DFT results

NiIrPt3Cu9Ga2 (Pm) by r²SCAN+rVV10 => total magnetic moment per atom 0.00 μB/atom
K2GeO3 (Cmc21) by HSE06 hybrid DFT => calculated E_g^dir 4.99 eV, ρ 3.01 g/cm^3 [measured: K2GeO3 (phase not stated): density 3.4 g/cm³ (294.65 K)]
NaLa12Sn2VO24 (#146) by r2SCAN meta-GGA => ρ 5.72 g/cm^3, E_hull (compound itself excluded from the hull) 109 meV per atom, cohesive energy of the solid 6.42 eV/atom
LiMg2Cd2AlTe6 (#21) by HSE06+D3 => formation energy -0.74 eV/atom
Ca2MgSe2F2(01-15) slab (#166) by r2SCAN meta-GGA => E_surf 0.39 J m⁻²
Mo4PdAuN2 (P2/m), (001) surface, sites: 1 by RPA, on RPBE's structures => E_ads(H) from the RPA -0.11 eV
Ba2ScInSnO3 (#129) by r2SCAN meta-GGA => V/N 20.8 Å³ per atom
LiCo2O4 (Fd-3m) by r2SCAN meta-GGA => bulk elastic modulus 164 GPa
LiLu15Ti7WO40 (P1) by r²SCANh => calculated electronic band gap 3.76 eV
AgMgBeAlTe4 (I-4) by r²SCAN+rVV10 => total magnetic moment per atom 0.00 μB/atom
Cr18Si5O33(CH3)5(BO3) (#143) by r²SCAN+U+rVV10 => formation energy -1.90 eV/atom
Gd2Mg3Si3O12 (#142) by r2SCAN meta-GGA (remark: the magnetic order is undecided) => total magnetic moment per atom 0.00 μB/atom
NiGa2(211) slab (#139), nonmagnetic calculation by r2SCAN meta-GGA => E_surf 1.38 J m⁻²
HfGe(010) slab (#63) by r2SCAN meta-GGA (remark: on (010), nearest to Ge and Hf) => NH3 dissociation barrier starting from the gas-phase molecule at the r2SCAN level 0.38 eV, E_a(NH3* dissociation, r2SCAN) 1.41 eV, r2SCAN transition-state energy for NH3 dissociation 0.38 eV, r2SCAN dissociative adsorption energy of NH3 (adjacent fragments) -0.04 eV
YAgPoO (#129) by r2SCAN meta-GGA => rigidity modulus 36 GPa, Young's modulus (Y) 92 GPa
SrAlSiN3 (#9) by an estimate of Ce³⁺'s light (PBEsol ΔSCF and a learned potential's force constants) => estimated Ce³⁺ Stokes shift 0.42 eV, estimated bandwidth of each component of the Ce³⁺ emission doublet at 300 K 258 meV
Li2PbCd13Se16 (I-42m) by r2SCAN meta-GGA => total magnetic moment per atom 0.00 μB/atom
Ba3TiO5 (#140) by DFT (PBEsol) => bulk elastic modulus 76 GPa
MoO3(21-30) slab (#176) by r2SCAN meta-GGA => E_surf 0.34 J m⁻²
LiCa7Mg16F48 (#5) by r2SCAN meta-GGA (remark: the magnetic order is undecided) => total magnetic moment per atom 0.01 μB/atom
Li2MoO4 (#122) by r²SCAN+U => ρ 3.31 g/cm^3, E_hull (compound itself excluded from the hull) 17 meV per atom [measured: Li2MoO4 (R-3): density 3.03 g/cm³ (single crystal)]
ZnBeS2 (#33) by DD-RSH-CAM with spin-orbit coupling => calculated electronic band gap 5.29 eV
BiCo3O6 (#12), nonmagnetic calculation by r²SCAN+U => calculated electronic band gap 1.90 eV
BaSnO3 (#194) by HSE06 hybrid DFT => calculated electronic band gap 3.52 eV [measured: BaSnO3 (cubic perovskite, Pm-3m): band gap 3.17 eV (single crystal, 5 K, optical absorption)]